compound & symmetry & system & theory & remark & result & experimental value \\
\hline
CNVZr & R3m & - & DFT-LDA & - & electronic density of states near the Fermi level (within about 0.2 eV) 0.462 states/eV per atom; average electron speed at the Fermi level 3.898 10⁵ m/s & - \\
HNa$_2$ & P-3m1 & - & DFT-LDA & - & E$_f$ -0.12 eV/atom & - \\
delta-niobium(III) nitride & - & - & GGA-PBE & - & E$_f$ -1.20 eV/atom & NbN (phase not stated): formation enthalpy = -1.28 eV/atom (298 K) \\
Re2SeTe3 & P3m1, no. 156 & - & PBE+D3(BJ) & - & net magnetic moment μ 0.18 μB per atom & - \\
HfZrNbSe6 & - & sheet & GGA-PBE & - & E$_f$ -1.14 eV/atom & - \\
NiPt$_2$ & Fm-3m & - & DFT-LDA & doubtful & net magnetic moment μ 0.42 μB per atom & - \\
3C-SiC & F-43m & - & GFN1-xTB (tight binding) & - & relative energy vs. the P3m1 polymorph -18.94 meV/atom & - \\
MnNi$_2$Pt & C2/m & - & GGA-PBE & - & electronic density of states near the Fermi level (within about 0.2 eV) 1.146 states/eV per atom; average electron speed at the Fermi level 2.531 10⁵ m/s; spin polarisation in the vicinity of the Fermi level -47.37 %; maximum local spin moment 3.304 μ_B & - \\
Hf$_2$NbO$_8$Zr & Pmm2 & +1.5% biaxial strain in the (001) plane & GGA-PBE & - & length of lattice vector a 3.645 Å; cell length b 3.645 Å; c-axis lattice parameter 10.34 Å; density 8.088 g/cm^3; nearest-neighbor distance averaged over all atoms 2.076 Å; shortest Nb nearest-neighbour distance 2.059 Å & - \\
N$_2$SnTi & R-3m & at 10 GPa & PET-OMAD-S (machine-learned potential) & - & average volume per atom 11.4 Å^3/atom & - \\
AgS$_2$Tl & I-4m2 & - & r²SCAN & - & density 6.978 g/cm^3; nearest-neighbor distance averaged over all atoms 2.622 Å; length of lattice vector a 3.575 Å; c-axis lattice parameter 14.02 Å; ⟨d⟩ from the S site to its 2 NNs 2.458 Å & - \\
lead(II) zirconate (PbZrO$_3$) & Pnma & - & mBJ & - & theoretical lowest direct band-gap energy E$_{dir}$ 3.602 eV & - \\
NiO$_4$Ta & Cmmm & - & GGA-PBE & - & v$_L$ (polycrystal) 5.583 km s⁻¹; polycrystalline transverse sound velocity 3.135 km s⁻¹; Debye temperature from elastic wave velocities 467.3 K & - \\
Ta5N6 & P63/mcm & +2% biaxial strain in the (0001) plane, other dimensions held & GGA-PBEsol & - & strain energy per atom 19.20 meV/atom; average in-plane normal stress (+ tensile, − compressive) 13.64 GPa & - \\
GaBNP & P3m1 & - & r²SCAN & - & theoretical energy band gap 0.75 eV & - \\
Ga$_2$MoO$_6$ & P4$_2$/mnm & - & CHGNet 0.3.0 (machine-learned potential) & without LO-TO splitting & maximum zone-center phonon frequency (no LO-TO splitting) 737 1/cm & - \\
ordered Ge$_{0.375}$Si$_{0.625}$ & Amm2 & +1.5% biaxial strain in the (001) plane & GFN1-xTB (tight binding) & - & min. optical phonon freq. at Γ (imag. as negative) 67.99 1/cm & - \\
BiSbSe$_2$Te & R3m & - & PET-OMAD-S+D3(BJ) (machine-learned potential) & - & E$_f$ -0.24 eV/atom & - \\
cobalt triphosphide skutterudite & - & - & SevenNet-0 (machine-learned potential) & - & E$_f$ -0.51 eV/atom & formation enthalpy = -204.6 kJ/mol (298 K) \\
magnesium silicon nitride (MgSiN$_2$) & P3m1 & +0.5% biaxial strain in the (0001) plane & RPBE & - & static dielectric constant 10.0 & unstrained MgSiN2 (Pna21): static permittivity = 10 (powder) \\
SiAsCl & Ima2 & at 1 GPa & PBE+D2 & - & theoretical energy band gap 0.85 eV & - \\
Br$_2$PRb$_5$ & P4/mmm & - & PET-MAD-S 1.6+D3(BJ) (machine-learned potential) & - & min. optical phonon freq. at Γ (imag. as negative) -32.88 1/cm & - \\
O$_6$Si$_2$Ti & C2 & -1.6% biaxial strain in the (001) plane & GGA-PBEsol & - & strain energy per atom 1.850 meV/atom; average in-plane normal stress (+ tensile, − compressive) -0.888 GPa & - \\
Ti$_2$W$_5$ & Fmmm & +2% uniaxial strain along [100] & GGA-PBEsol & - & average volume per atom 15.8 Å^3/atom & - \\
MnCo7 & P4/mmm & +2% biaxial strain in the (110) plane, other dimensions held & GGA-PBE & - & nearest-neighbor distance averaged over all atoms 2.460 Å; shortest Co nearest-neighbour distance 2.448 Å; longest Co–X distance (X = first-shell neighbor) 2.511 Å & - \\
YbMn$_2$SbBi & P3m1 & - & MACE-MPA-0 (machine-learned potential) & - & bulk modulus B$_0$ 36 GPa & - \\
hcp Ir & P63/mmc & - & DFT-LDA & doubtful & average electron speed at the Fermi level 5.546 10⁵ m/s & - \\
AlAsBi$_2$In$_2$ & P3m1 & at 2 GPa & GGA-PBEsol & - & theoretical energy band gap 0.00 eV & - \\
ordered Ta$_{0.5}$Nb$_{0.5}$N & P3m1 & - & MACE-MPA-0 (machine-learned potential) & - & bulk modulus B$_0$ 227 GPa & - \\
ordered CsCl$_{0.5}$Br$_{0.5}$ & P4/mmm & - & GGA-PBEsol & - & length of lattice vector a 5.878 Å; c-axis lattice parameter 4.158 Å; density 4.406 g/cm^3; nearest-neighbor distance averaged over all atoms 3.600 Å; shortest Cl nearest-neighbour distance 3.600 Å; longest Cl–X distance (X = first-shell neighbor) 3.600 Å & - \\
CuO2 & Fd-3m & -1% biaxial strain in the (001) plane & GGA-PBEsol & - & theoretical energy band gap 0.00 eV & - \\
α-NiS & P63/mmc & +0.75% uniaxial strain along [1-100] & PET-OMat-S (machine-learned potential) & - & average volume per atom 13.3 Å^3/atom & unstrained NiS (P63/mmc): volume = 13.71 Å³/atom (300 K, diffraction) \\